compound	symmetry	system	theory	calculated E_gap [eV]	experimental value
defect chalcopyrite CdGa₂S₄	I4̄	single point on the r2SCAN geometry	LC-ωPBE	8.3	band gap = 3.44 eV
HgCdSBr	Cmmm	-	HSE06	0.0	HgCdSBr (orthorhombic): band gap = 2.41 eV